First-principles data

sodium magnesium cadmium fluoride (Na₂MgCdF₆) (space group No. 14) / r2SCAN / energy spacing of the two uppermost valence bands: 0.00 eV
Sc-Co-Ru-Ga compound Sc₄CoRu₂Ga (space group No. 166) / r2SCAN / d ln M/d ln V: 2.29 / modulus of hydrostatic compression: 119 GPa
Hf-Ti-In compound Hf₉TiIn₂ (space group No. 123) / r2SCAN / L*: 80 / colour parameter a*: 0.00 / b* coordinate in CIELAB colour space: 4 / CIELAB chroma C*: 4
lithium gallium vanadium oxide (LiGaVO₄) (space group No. 12) / r2SCAN+U / 4s orbital population per Ga atom (occupied states): 0.5 / Ga 4s-band center vs. VBM (occupied states): -6.66 eV / 4p orbital population per Ga atom (occupied states): 0.7 / Ga 4p-band center vs. VBM (occupied states): -4.87 eV / 3d orbital population per V atom (occupied states): 2.9 / V 3d-band center vs. VBM (occupied states): -3.51 eV
CaGe₄O₁₂Y₂ (space group No. 67) / r2SCAN shifted to the HSE06 gap / E_onset (direct absorption, α = 1/μm): 5.41 eV / computed excess of the optical onset over the energy gap: 0.18 eV / E_onset (direct absorption, α = 10/μm): 6.63 eV / α_dir(589 nm): 0.00 per μm / theoretical maximum power conversion efficiency of a 0.5 μm thick solar cell from direct absorption: 0.0 %
Nb-Ni-Ru compound Nb₃NiRu₂ (space group No. 65), Mössbauer hyperfine parameters of 99Ru / r2SCAN / mean IS (vs. metallic Ru): 0.06 mm/s
Co7Ni5 (space group Pmm2) / r2SCAN / d ln M/d ln V: 0.54 / modulus of hydrostatic compression: 217 GPa
Rh-Pt compound RhPt₂ (space group No. 164) / r2SCAN / mean interband ε″ (800–2500 nm): 86
Mn-Rh compound MnRh₂ (space group No. 62) / r2SCAN / maximum spin moment within an atomic sphere: 3.68 μ_B / energy change from the most favourable altermagnetic order to the most favourable competing order: -102 meV per magnetic atom
Mg-Au-Al compound MgAu₈Al₂ (space group No. 12) / r2SCAN / distance between the nearest gold and aluminum atoms: 2.64 angstrom / distance between the nearest magnesium and gold atoms: 2.77 angstrom
CdIMg₂O₆ (space group No. 146) / r2SCAN shifted to the HSE06 gap / computed excess of the optical onset over the energy gap: 0.34 eV / E_onset (direct absorption, α = 10/μm): 1.55 eV / α_dir(589 nm): 0.00 per μm / theoretical maximum power conversion efficiency of a 0.5 μm thick solar cell from direct absorption: 8.5 %
Mn-Zn compound Mn₂Zn (space group No. 139) / r2SCAN / reflectivity at 450 nm: 46 % / reflectivity at 550 nm: 54 % / reflectivity at 633 nm: 54 % / reflectivity at 650 nm: 55 %
Y-Ni compound Y₅Ni₆ (space group No. 65) / r2SCAN / reflectivity at 450 nm: 56 % / reflectivity at 550 nm: 59 % / reflectivity at 633 nm: 61 % / reflectivity at 650 nm: 61 %
C₁₇H₁₆N₂S₃ (space group No. 2) / r2SCAN+rVV10 / Bader partial charge averaged over C sites: 0.07 e / Bader partial charge averaged over H sites: 0.06 e / Bader partial charge averaged over N sites: -1.28 e / Bader partial charge averaged over S sites: 0.15 e
I₆O₁₈TiTl₂ (space group No. 148) / HSE06 / computed lowest direct bandgap: 3.74 eV / computed E_g (with SOC): 3.71 eV / computed smallest same-k valence-to-conduction gap with SOC: 3.71 eV
zinc metavanadate (space group No. 60) / HSE06 / computed band gap E_g: 3.51 eV [lab value: ZnV2O6 (C2/m): band gap = 2.09 eV (powder, diffuse reflectance)]